Sn3S2Se4 in P3m1 by optB88-vdW → volume per atom 26 Å^3/atom
S (sulphur) in #20 by BEEF-vdW (remark: without LO-TO splitting) → highest optical phonon frequency at Γ 488 cm⁻¹; vs measured: S (Fddd): highest zone-centre phonon 477 cm⁻¹ (the highest of the modes with A_g symmetry, below 20 K, by vibrational spectroscopy)
Eu2Ag6AlGa3 intermetallic in #187 by HSE06 → volume per atom 21 Å^3/atom
Y3Ru2Cd intermetallic in #123 by GGA-PBEsol → DOS within ~0.2 eV of EF 0.652 states/eV per atom, modulus of rigidity (Hill average) 34.91 GPa, E_Hill 92.52 GPa, elastic constant C11 160.5 GPa, elastic constant C12 64.44 GPa, elastic constant C13 62.81 GPa